First-principles data

## ordered GaTe₀.₅Se₀.₅ [#187], pressurized to 2 GPa
r2SCAN+D3(BJ) results
lowest ω_opt(Γ) (< 0 if imaginary): 26.56 cm⁻¹

## SiGe9 [Imm2]
SevenNet-l3i5 (machine-learned potential) results
lowest ω_opt(Γ) (< 0 if imaginary): 64.11 cm⁻¹

## TlBiS2 [R-3m]
PET-OMat-S (machine-learned potential) results
lowest ω_opt(Γ) (< 0 if imaginary): 37.24 cm⁻¹

## RuAg [P4/mmm]
SevenNet-0 (machine-learned potential) results
lowest ω_opt(Γ) (< 0 if imaginary): 87.54 cm⁻¹

## tolbachite (copper(II) chloride) [#12]
vdW-DF2 results
remark: doubtful
lowest ω_opt(Γ) (< 0 if imaginary): 94.22 cm⁻¹

## 2H delafossite copper aluminum oxide
DFT (r2SCAN) results
lowest ω_opt(Γ) (< 0 if imaginary): 76.72 cm⁻¹

## Bi2OSeCl2 [P-4m2]
SevenNet-l3i5 (machine-learned potential) results
lowest ω_opt(Γ) (< 0 if imaginary): -109.4 cm⁻¹

## ClLaTe [#129]
PBEsol+D3 results
lowest ω_opt(Γ) (< 0 if imaginary): 62.18 cm⁻¹

## scandium copper gallium oxide ScCu₂GaO₄ [#164], at the lattice parameters of ScCu₂InO₄
DFT (PBE) results
lowest ω_opt(Γ) (< 0 if imaginary): 56.21 cm⁻¹

## scandium gallium aluminum nitride ScGaAl₂N₄ [#99], -3% strain along [100], no Poisson relaxation
DFT (PBE) results
lowest ω_opt(Γ) (< 0 if imaginary): 152.8 cm⁻¹

## Al₆As₃P₂Sb [#156]
PET-OMat-S (machine-learned potential) results
lowest ω_opt(Γ) (< 0 if imaginary): 41.71 cm⁻¹

## hafnium oxide [#14], at the lattice parameters of TiO₂
DFT (PBEsol) results
lowest ω_opt(Γ) (< 0 if imaginary): 148.8 cm⁻¹
mean high-frequency relative permittivity: 5.095
mean long-wavelength refractive index: 2.257
expt.: unstrained HfO2 (phase not stated): electronic permittivity 4 (from refractive index squared), refractive index 1.95 (infrared)

## AlGaN2 [P4/mmm]
DFT (r2SCAN) results
lowest ω_opt(Γ) (< 0 if imaginary): 234.2 cm⁻¹
mean high-frequency relative permittivity: 5.904
expt.: Al0.5Ga0.5N (alloy, P63mc): electronic permittivity 4.4 (film, in the basal plane, infrared ellipsometry)

## GaAl2NAs2 [P3m1]
PET-MAD-S 1.6 (machine-learned potential) results
lowest ω_opt(Γ) (< 0 if imaginary): 62.98 cm⁻¹

## Al-Cu compound AlCu [#123], +1.5% equibiaxial strain in (001)
DFT (PBEsol) results
lowest ω_opt(Γ) (< 0 if imaginary): 232.4 cm⁻¹

## trigonal tellurium
PBE+D3(BJ) results
lowest ω_opt(Γ) (< 0 if imaginary): 80.99 cm⁻¹

## antimony telluride, 2D sheet, -0.8% uniaxial strain along the shortest lattice vector
PET-OMat-S (machine-learned potential) results
lowest ω_opt(Γ) (< 0 if imaginary): 44.52 cm⁻¹

## MoFeCuZn [P4mm]
PET-OMat-S (machine-learned potential) results
lowest ω_opt(Γ) (< 0 if imaginary): 122.4 cm⁻¹

## Ag-Cu-Al compound AgCuAl₄ [#123]
DFT (PBE) results
lowest ω_opt(Γ) (< 0 if imaginary): 88.73 cm⁻¹

## double perovskite Ba₂CoO₆Re
SevenNet-0 (machine-learned potential) results
lowest ω_opt(Γ) (< 0 if imaginary): 98.42 cm⁻¹

## sodium nickel oxide Na₂NiO₂ [#71], +3% strain along [100], no Poisson relaxation
DFT (r2SCAN) results
lowest ω_opt(Γ) (< 0 if imaginary): 147.4 cm⁻¹

## Al₃As₂P [#44]
PET-OMat-S (machine-learned potential) results
lowest ω_opt(Γ) (< 0 if imaginary): 94.98 cm⁻¹

## AsBGaN [#156], at the lattice parameters of GaBNP
DFT (PBEsol) results
lowest ω_opt(Γ) (< 0 if imaginary): 102.9 cm⁻¹

## α-lithium gallate [#166], -1% uniaxial deformation along [0001]
DFT (PBEsol) results
lowest ω_opt(Γ) (< 0 if imaginary): 223.8 cm⁻¹